Computed values

Task: estimate the DFT (PBEsol) result for trigonal Pd$_2$LaCaAs$_2$ [#164].
Answer: cell volume per atom 21.2 Å3/atom

Q: What does rigid-ion Morse (force field) give for orthorhombic Mg$_2$BaO$_3$ [#71]?
A: The cell volume per atom is 13.3 Å3/atom.

Measurements on AuCu (P4/mmm) find a volume of 14.39 Å³/atom (diffraction).
Q: What does r2SCAN meta-GGA give for AuCu [R-3m]?
A: The cell volume per atom is 14.9 Å3/atom.

Task: estimate the GFN1-xTB (tight binding) result for Al5P3As2 [R3m].
Answer: cell volume per atom 21.5 Å3/atom